First-principles data

Within HSE06, CdAl₂SnO₆ (P-3m1) ((0001) plane strained biaxially by +1%) is found to have a calculated bandgap energy of 0.31 eV.
Within rev-vdW-DF2, Sb₂O₃ (P2₁/m) (at 6 GPa) (remark: doubtful) is found to have a directionally averaged hole effective mass (harmonic mean) of 2.189 m₀.
Measurements on La3Ni2O6 (I4/mmm) at ambient pressure find a volume of 13.83 Å³/atom (298 K, diffraction). Within r²SCAN, bilayer nickelate La₃Ni₂O₆ (at 8 GPa) is found to have an atomic volume of 13.1 A^3/atom.
Hf₂CrPt (P4/mmm) was studied in r2SCAN+SOC, where its D(E) averaged from about 0.2 eV below to about 0.2 eV above EF equals 0.676 states/eV per atom, its maximum spin magnetic moment on a single atom equals 1.256 μB and its maximum absolute local orbital moment equals 0.029 μB.